spinel ZnGa2O4: calculated and measured properties

Bulk modulus: measured: 233 GPa (spinel) | calculated: revPBE+D3 174 GPa; r2SCAN+U 197 GPa; DFT-PBEsol 187 GPa; B3LYP 183 GPa; DFT (LDA) 205 GPa; LAK 192 GPa; HSEsol 210 GPa; DFT (r2SCAN) 197 GPa; BEEF-vdW 161 GPa; r2SCAN+D3 202 GPa; rVV10 168 GPa; PBE0 197 GPa; hybrid DFT (HSE06) 196 GPa; optB86b-vdW 178 GPa
Density: measured: 6.1544 g/cm³; 6.15 g/cm³ | calculated: r2SCAN+U 6.18 g/cm³; r2SCAN+rVV10 6.23 g/cm³; r2SCAN+U+rVV10 6.23 g/cm³; hybrid DFT (HSE06) 6.17 g/cm³; DFT-PBEsol 6.13 g/cm³; r2SCANh 6.24 g/cm³; DFT-PBE 5.89 g/cm³; DFT (LDA) 6.321 g/cm³; HSEsol 6.33 g/cm³; DFT (r2SCAN) 6.18 g/cm³; r2SCAN0 6.31 g/cm³
Young's modulus: measured: 227 GPa (polycrystal) | calculated: PBE0 232 GPa; BEEF-vdW 199 GPa; PBEsol+D3 213.6 GPa; r2SCAN+U 228 GPa; DFT-PBE 202 GPa; DFT (LDA) 232 GPa; hybrid DFT (HSE06) 232 GPa; r2SCAN+D3 230 GPa; r2SCAN+D4 230 GPa; AM05 214 GPa; DFT-PBEsol 214.6 GPa; vdW-DF2 188 GPa; revPBE+D3 202 GPa; DFT (r2SCAN) 228 GPa